Computed values

(100)-oriented Si3CGe2 surface [Imm2], 5.4 Å thick film; PBE; work function 4.92 eV
(100)-oriented PtTiSi2 surface [Pmn21], 8.0 Å thick film; RPBE; work function 4.14 eV
(11-20)-oriented VNb3N4 surface [P-6m2], 5.8 Å thick film; PBE; work function 3.45 eV
WVS2Se2, ultrathin sheet; revPBE (remark: doubtful); work function 5.63 eV
(110)-oriented InTi surface [P4/mmm], 10.5 Å thick film; PBE+rVV10L; work function 4.18 eV
(100)-oriented NiPtGe2 surface [Pmn21], 5.4 Å thick film; PBEsol; work function 4.65 eV
(100)-oriented Pd2CaAs2 surface [I4/mmm], 6.4 Å thick film; vdW-DF; work function 3.91 eV
(100)-oriented WHfO4 surface [P-1], 15.0 Å thick film; r2SCAN; work function 3.45 eV
(110)-oriented InAgPdLi surface [F-43m], 9.0 Å thick film; PBEsol; work function 4.30 eV
ZrMoN2 [P-6m2], (11-20) surface, 4.5 Å film; PBE; work function 3.49 eV
(11-20)-oriented Al2InCaAs surface [P3m1], 8.8 Å thick film; revPBE; work function 3.36 eV
(010)-oriented FeCrTe2 surface [Imm2], 17.1 Å thick film; LDA; work function 4.82 eV
NiGa2S4 (nickel gallium sulfide), neutral Ga monovacancy in a sheet, 28-site supercell; r2SCAN (remark: doubtful); work function 6.58 eV
MnBi (manganese bismuth) [P63/mmc], (10-10) surface, 3.7 Å thick film; WC; work function 4.14 eV
rock-salt HfN [Fm-3m], (001) surface, 20.4 Å film; r2SCAN; work function 2.14 eV [expt.: HfN (Fm-3m): work function = 3.7 eV]
(110)-oriented Pd2CoMn surface [Pmmm], 4.4 Å thick film; PBE; work function 4.71 eV
(001)-oriented Al3Y2As2 surface [C2/m], 14.0 Å thick film; PBEsol; work function 3.68 eV
BaPtZnGa [R3m], (11-20) surface, 6.6 Å film; PBEsol; work function 2.87 eV
BVCGe [R3m], sheet, 2 layers; LDA (remark: doubtful); work function 6.50 eV
(110)-oriented face-centered cubic cobalt surface, 8.7 Å thick film; PBE; work function 4.45 eV [expt.: Co (fcc, Fm-3m): work function = 5 eV]
In2Al2Se3Te3, neutral Te-on-In antisite (5-fold site) in a sheet, 20-atom cell; HSEsol (remark: doubtful); work function 5.18 eV
MnAu2 [I4/mmm], (001) surface, 4.3 Å film; PBE; work function 4.73 eV
Pd (palladium), (111) surface, 11.4 Å thick film; PBE; work function 5.22 eV [expt.: work function = 5.9 eV ((111) face)]
(0001)-oriented trigonal tellurium surface, 8.0 Å thick film; r²SCAN+rVV10; work function 5.08 eV [expt.: Te (P3121): work function = 4.8 eV (approximate value)]
VCl3 (vanadium(III) chloride) [R-3], ultrathin sheet, 2-layer; revPBE; work function 5.68 eV
Al2CuS4, Ge dopant on an Al site (4-fold site) in a sheet, substituted fraction x = 1/8; AM05 (remark: doubtful); work function 6.59 eV
(11-20)-oriented MoNbAs2 surface [P-6m2], 4.8 Å thick film; PBEsol; work function 4.34 eV
BiScSb2Se3Te3, Pb dopant on a Sb site (next to 2 Se and 4 Te) in a sheet, substituted fraction x = 1/4; PBE (remark: doubtful); work function 5.68 eV
HgIn, (11-20) film, about 7 Å thick; PBE; work function 4.06 eV
NbSiC2, (11-20) surface slab, thickness of about 8 Å, with substitution of the outermost Nb by W; optB88-vdW; work function 4.81 eV
(11-20)-oriented alpha-molybdenum diboride surface [P6/mmm], 7.6 Å thick film; LDA; work function 5.54 eV
(010)-oriented NbTiO4 surface [Cmmm], 6.8 Å thick film; PBE; work function 4.31 eV